Simulation summary

formula, symmetry, experimental value, theory, cell volume per atom [Å³ per atom]
infinite-layer LaNiO₂, -, -, PBE+D3, 13.0
Cs4Ge(P2Se6)2, Pca21, "volume 32.01 Å³/atom (293 K, diffraction)", LAK, 34.1
ferrous bromide (FeBr₂), "P3̄m1, #164", "volume 25.63 Å³/atom (293 K, diffraction)", PBE+U, 30.7
Nb3Br8, R-3m, volume 25.64 Å³/atom (diffraction), vdW-DF2, 28.7
C15 ZrV2, Fd-3m, volume 17.23 Å³/atom (diffraction), r2SCAN+D3, 16.6
Ni3Sn-type LaAl3, P63/mmc, -, DFT (PBE), 22.4
rock-salt CaSe, Fm-3m, -, "MACE-MPA-0 (a learned potential that was trained on PBE), at its own relaxed structure and not DFT's", 26.6
hawleyite (cadmium(II) sulfide), -, volume 24.81 Å³/atom (diffraction), revPBE+D3, 24.8
scheelite-type SrMoO4, I41/a, volume 14.55 Å³/atom (diffraction), revTPSS, 14.7
LiBa4Ta3O12, P63mc, volume 13.91 Å³/atom (diffraction), DFT (PBEsol), 13.7
NaSc(SeO₃)₂, "Pnma, #62", "volume 14.24 Å³/atom (298 K, diffraction)", DFT (PBE), 15.1
NaYbP₂S₆, "P1̄, #2", -, r2SCAN meta-GGA, 22.6